1. Sc₁₀TaNb₉O₄₀ [P2]: r2SCAN, of the electrons alone, at long wavelengths birefringence magnitude 0.123, refractive index 2.224
2. CsLiSi₂Te₃ [R3c]: r2SCAN, of the electrons alone, at long wavelengths birefringence magnitude 0.478, refractive index 2.511
3. zirconium silicate [I4₁/amd]: PBE0, of the electrons alone, at long wavelengths birefringence magnitude 0.055, refractive index 1.913; vs expt.: size of the birefringence = 0.055 (zircon, at 589 nm), refractive index = 1.923 (zircon, at 589 nm, approximate)
4. ZrMo₄O₁₄ [P1̄]: r2SCAN, of the electrons alone, at long wavelengths birefringence magnitude 0.213, refractive index 2.292
5. MgMoO4 [P-1]: r2SCAN, of the electrons alone, at long wavelengths birefringence magnitude 0.052, refractive index 1.597; vs expt.: MgMoO4 (C2/m): refractive index = 1.83 (powder, at 589 nm, middle principal value, grain immersion in white light)
6. SrAl2O(BO3)2 [P312]: r2SCAN, of the electrons alone, at long wavelengths birefringence magnitude 0.066, refractive index 1.537
7. PbTiO3 [P63mc]: r2SCANh, of the electrons alone, at long wavelengths birefringence magnitude 0.110, refractive index 2.454; vs expt.: PbTiO3 (P4mm): refractive index = 2.6977 (at 589 nm)
8. In₃AsSe₃ [Cm]: r2SCAN, of the electrons alone, at long wavelengths birefringence magnitude 0.124, refractive index 2.824
9. galena (lead sulfide) [Fm3̄m]: HSE06, of the electrons alone, at long wavelengths birefringence magnitude 0.000, refractive index 3.614; vs expt.: refractive index = 4.3 (galena, single crystal, absorbing crystal)
10. NbV₃O₁₀ [I4/mmm]: r2SCAN, of the electrons alone, at long wavelengths birefringence magnitude 0.253, refractive index 2.630
11. orthorhombic SrPbO3 [Pnma]: r2SCAN, of the electrons alone, at long wavelengths birefringence magnitude 0.033, refractive index 2.398
12. BaHfN₂ [P4/nmm]: HSEsol, of the electrons alone, at long wavelengths birefringence magnitude 0.042, refractive index 2.472
13. CaTiSiO5 [C2/c]: PBE0, of the electrons alone, at long wavelengths birefringence magnitude 0.182, refractive index 1.944; vs expt.: refractive index = 1.907 (sphene (titanite), at 589 nm, middle principal value); CaTiSiO5 (sphene): size of the birefringence = 0.12 (at 589 nm)
14. InSb₂S₄Cl [C2/m]: r2SCAN, of the electrons alone, at long wavelengths birefringence magnitude 0.337, refractive index 3.043
15. Mg₂AlTaN₄ [Pmn2₁]: r2SCAN, of the electrons alone, at long wavelengths birefringence magnitude 0.135, refractive index 2.179
16. MgTiO2F2 [Pc]: r2SCANh, of the electrons alone, at long wavelengths birefringence magnitude 0.278, refractive index 1.853